Simulation summary

formula & symmetry & case & method & calculated band gap [eV] & lab value \\
\hline
tetragonal aluminum oxide Al2O & I4_1/amd, #141 & with the lattice vectors of Sc2O & r2SCAN & 0.00 & - \\
NiSi & Pmmn & +3.6% shear strain between [010] and [100] & HSEsol & 0.00 & unstrained NiSi (Pnma): band gap = 0 eV (a metal, no gap) \\
monoclinic C7H13ClN2O5 & P2_1/c, #14 & under +2.4% shear between [001] and [010] & rVV10 & 4.23 & - \\
orthorhombic V-W-Fe compound V6WFe & Amm2, #38 & (001)-plane biaxial strain: +1%, cell clamped out of plane & HSE06 & 0.00 & - \\
YGa3Al2N6 & C222 & - & RS-DDH & 3.45 & - \\
orthorhombic HfLiNO & Pmmn, #59 & - & HSE06 & 3.16 & - \\
cubic francium palladium fluoride Fr2PdF6 & Fm-3m, #225 & - & MN12-SX & 5.39 & - \\
monoclinic yttrium chromium carbide Y2Cr2C3 & C2/m, #12 & +1% (001) biaxial strain & HSE06 & 0.00 & - \\